Simulation summary

1. rhombohedral ordered In0.4Al0.6P0.8Sb0.2 in R3m: HSE V/N 24.2 Å^3/atom
2. NiAs-type MgSe, +3% (0001) biaxial strain: WC V/N 21.4 Å^3/atom
3. trigonal Ru2CuAl3 in P3m1: HSE V/N 14.0 Å^3/atom
4. NaAgZnSnS4 in I-4: r²SCAN V/N 23.7 Å^3/atom
5. tetragonal La5LiS8 in I-4: r²SCAN V/N 23.7 Å^3/atom
6. rhombohedral ReB3 in R-3m: vdW-DF3-opt2 V/N 9.1 Å^3/atom
7. rhombohedral Nb3W3AlSn in R3: r2SCAN+rVV10 V/N 16.9 Å^3/atom
8. trigonal RaCd2Sb2 in P-3m1, at 2 GPa: HSE V/N 32.4 Å^3/atom
9. orthorhombic GaAl2N3 in Immm: r²SCAN V/N 8.6 Å^3/atom
10. triclinic ordered In0.5Ga2.5N2As in P1: PET-OMat-S (machine-learned potential) V/N 15.8 Å^3/atom
11. monoclinic Cd3TeS2 in C2: PET-OMat-S (machine-learned potential) V/N 25.9 Å^3/atom
12. tetragonal Al2BP2As in I-4m2, -1% [100] uniaxial strain: PET-OMat-S (machine-learned potential) V/N 18.2 Å^3/atom
13. tetragonal PtNiSi in P4/nmm: HISS+SOC V/N 12.3 Å^3/atom
14. Sr2MgAg in R3m: GGA-PBEsol V/N 37.1 Å^3/atom
15. tetragonal MoNb2Ru3 in P4/mmm: HSE V/N 15.2 Å^3/atom
16. orthorhombic PtGe2 in Pnnm: GGA-PBEsol V/N 17.4 Å^3/atom [experiment: volume 17.39 Å³/atom (diffraction)]
17. BeCd2Hg2Te5 in P1: mBEEF V/N 32.0 Å^3/atom
18. tetragonal La2ScInN in P4/mmm: HISS V/N 24.4 Å^3/atom
19. rhombohedral CsOsF6 in R-3: GGA-PBEsol V/N 18.4 Å^3/atom
20. rhombohedral ErTlSe2 in R-3m: SevenNet-l3i5 (machine-learned potential) V/N 29.2 Å^3/atom
21. P2Sb2S3 in R-3m: HSE06+D3(BJ) V/N 19.4 Å^3/atom
22. tetragonal MgInZr8Cu2 in I4/mmm: r²SCAN V/N 21.0 Å^3/atom
23. hexagonal TiN in P6_3/mmc, P63/mmc before relaxation: GFN1-xTB (tight binding) (remark: doubtful: it relaxed to a cell whose proportions differ from the given one's by over 8%) V/N 10.3 Å^3/atom [experiment: TiN (Fm-3m): volume 9.49 Å³/atom (diffraction)]
24. triclinic CdAl2SeTe3 in P1, -1.5% [010] uniaxial strain: r²SCAN V/N 31.2 Å^3/atom